Compound  Symmetry  Case  measured  Method  Remark  Cell volume per atom [Å^3/atom]
ordered Cd0.125Zn0.875Te  R3m, #160  -  -  DFT (PBE)  -  30.3
TaSi4C5  P3m1, #156  +1.5% biaxial strain parallel to (0001)  -  DFT (PBEsol)  -  11.4
PdRuSi4  R-3m, #166  -  -  MACE-MPA-0 (machine-learned potential)  doubtful: it relaxed to a cell whose proportions differ from the given one's by over 8%  15.8
ordered CsAl0.5Ga0.5S2  C2, #5  -  -  PET-OMat-S (machine-learned potential)  -  32.8
HfO2  P42/nmc  -0.5% biaxial strain in the (001) plane  unstrained HfO2 (P21/c): volume = 11.53 Å³/atom (diffraction)  DFT (PBEsol)  -  10.7
wurtzite GaN  -  uniaxial [1-100] strain of +1%  unstrained GaN (P63mc): volume = 11.52 Å³/atom (diffraction)  PET-OMat-S (machine-learned potential)  -  11.8
Ge3Sb2Se3Te3  C2/m, #12  -  -  optB88-vdW  -  28.9
TiGeO4  F-43m, #216  -  -  r2SCAN meta-GGA  -  22.7
Co2Mn  P-3m1, #164  under 5 GPa pressure  -  DFT (PBEsol)  -  9.8
PbSb  P-6m2, #187  -  -  TPSS  -  29.0
MgSnO2  P2_1/m, #11  -1.5% biaxial strain parallel to (001)  -  DFT (PBEsol)  -  15.6
fct PtFe  -  -0.5% biaxial strain parallel to (001)  unstrained PtFe (P4/mmm): volume = 13.70 Å³/atom (diffraction)  MEAM (force field)  -  13.3
TaLaO4  P-4m2, #115  -  TaLaO4 (Cmc21): volume = 13.70 Å³/atom (diffraction)  MACE-MPA-0 (machine-learned potential)  -  12.6
ordered Sc0.25In0.25Al0.5N  P3m1, #156  -2% biaxial strain parallel to (10-10)  -  CHGNet 0.3.0 (machine-learned potential)  -  12.7
Na2MnSnTe4  Cm  -  -  MACE-MPA-0 (machine-learned potential)  -  30.3
SnSi11  Cm, #8  -  -  PET-OMAD-S (machine-learned potential)  -  21.0
Sc2SeTe2  P-6m2, #187  -1% biaxial strain parallel to (0001)  -  DFT (PBE)  -  30.3
TiMnO3-II  -  under 4 GPa pressure  TiMnO3 (R-3) at ambient pressure: volume = 10.89 Å³/atom (diffraction)  r2SCAN meta-GGA  -  10.5
Co  Fd-3m, #227  -  Co (Fm-3m): volume = 11.13 Å³/atom (291 K, diffraction)  r2SCAN meta-GGA  -  11.2
Ti3Zr4N7  C2/m, #12  -1% biaxial strain parallel to (001)  -  MACE-MPA-0 (machine-learned potential)  -  11.0
Mg2Sr  P6_3/mmc, #194  -  volume = 31.40 Å³/atom (diffraction)  MACE-MPA-0 (machine-learned potential)  -  31.5
NiPtSi  P6_3/mmc, #194  -  -  optB88-vdW  doubtful: it relaxed to a cell whose proportions differ from the given one's by over 8%  13.1
ScZr3Si4  Imm2  +3% biaxial strain in the (001) plane  -  MACE-MPA-0 (machine-learned potential)  -  18.5
Nb2CN  Pmmn  -1% uniaxial strain along [001]  -  PET-OMat-S (machine-learned potential)  -  11.3